Mo4Se5S3 [Cm], sheet, 2 layers / r²SCAN+D3(BJ) / calculated smallest valence-to-conduction band gap at the same k-point 1.554 eV
Sc3InAlN5 [Cm], (010) surface, 6.7 Å film / r2SCAN / calculated smallest valence-to-conduction band gap at the same k-point 2.050 eV
monoclinic AlBN$_2$ (010) surface [Cm], 6.8-Å-thick slab / HSE06@PBE / calculated smallest valence-to-conduction band gap at the same k-point 3.098 eV
trigonal In$_2$AlP$_3$ (11-20) surface [P3m1], 6.1-Å-thick slab / PBEsol / calculated smallest valence-to-conduction band gap at the same k-point 0.731 eV
rock-salt PbS / HSE06 / calculated smallest valence-to-conduction band gap at the same k-point 0.612 eV [experimental value: smallest direct gap = 0.41 eV (rocksalt, 300 K, direct)]
schiavinatoite (BNbO$_4$), (110) surface plane, 6.5-Å-thick slab / PBE / calculated smallest valence-to-conduction band gap at the same k-point 2.947 eV
orthorhombic HfZrO$_4$ [Pmmn] / HSE06@PBE / calculated smallest valence-to-conduction band gap at the same k-point 6.314 eV
4H-Ge (0001) surface, H-capped slab of thickness 20.0 Å / HSEsol / calculated smallest valence-to-conduction band gap at the same k-point 0.584 eV
β-Ga$_2$O$_3$ (110) surface [C2/m], 6.0-Å-thick slab / HSE06@PBE / calculated smallest valence-to-conduction band gap at the same k-point 3.952 eV [experimental value: bulk Ga2O3 (β, C2/m): smallest direct gap = 4.9 eV (ARPES)]
rhombohedral MgCdTe$_2$ [R3m] / HSE06 / calculated smallest valence-to-conduction band gap at the same k-point 2.208 eV
tetragonal InGaN$_2$ (110) surface [I-42d], 6.8-Å-thick slab / PBE0@PBE / calculated smallest valence-to-conduction band gap at the same k-point 2.432 eV [experimental value: In0.5Ga0.5N (alloy, wurtzite, P63mc): band gap = 1.75 eV (film, 295 K, optical absorption)]
Sc$_2$AlN$_3$, slab cut parallel to the (10-10) plane, ≈8-Å-thick layer, film plane {211} in the underlying cubic frame / r²SCAN+rVV10 / calculated smallest valence-to-conduction band gap at the same k-point 1.071 eV
monoclinic Si$_5$C$_3$Ge$_2$ [C2] / HSE06@PBE / calculated smallest valence-to-conduction band gap at the same k-point 1.172 eV
cubic AlAs / HSE06@PBE / calculated smallest valence-to-conduction band gap at the same k-point 2.773 eV [experimental value: smallest direct gap = 2.95 eV (cubic)]
AgAuS [Cmcm], (100) surface, 8.9 Å film / HSE06@PBE / calculated smallest valence-to-conduction band gap at the same k-point 1.829 eV
hexagonal KCaCO$_3$F (11-20) surface [P-6m2], 12.9-Å-thick slab / vdW-DF-cx / calculated smallest valence-to-conduction band gap at the same k-point 4.356 eV
TlCl [Fm-3m], (001) surface, 9.8 Å film / PBE0@PBE / calculated smallest valence-to-conduction band gap at the same k-point 4.510 eV [experimental value: bulk TlCl (CsCl structure, Pm-3m): smallest direct gap = 3.41 eV (4.2 K, X6+ to X6-)]
orthorhombic WMoO$_6$ [Pmc2$_1$], two-dimensional (2D) nanosheet, 2 layers thick / LAK / calculated smallest valence-to-conduction band gap at the same k-point 1.942 eV
monoclinic HfSnO$_4$ (010) surface [P2$_1$/m], 3.5-Å-thick slab / HSE06@PBE / calculated smallest valence-to-conduction band gap at the same k-point 4.545 eV
Sc2AlIn3N6 [C2/m], (010) surface, 9.5 Å film / r2SCAN / calculated smallest valence-to-conduction band gap at the same k-point 0.880 eV
HfTiO$_4$, slab cut parallel to the (100) plane, ~8 Å thick, outermost O replaced by S / PBE / calculated smallest valence-to-conduction band gap at the same k-point 2.864 eV
tetragonal LaVO$_4$ (110) surface [I4$_1$/amd], 10.5-Å-thick slab / HSE06 / calculated smallest valence-to-conduction band gap at the same k-point 4.414 eV
trigonal HgZnSSe (11-20) surface [P3m1], 8.1-Å-thick slab / HSE06@PBE / calculated smallest valence-to-conduction band gap at the same k-point 2.281 eV
rutile HfO$_2$ (100) surface [P4$_2$/mnm], 4.8-Å-thick slab / HSE06@PBE / calculated smallest valence-to-conduction band gap at the same k-point 6.162 eV [experimental value: bulk HfO2 (monoclinic, P21/c): smallest direct gap = 5.61 eV (powder, 300 K, diffuse reflectance)]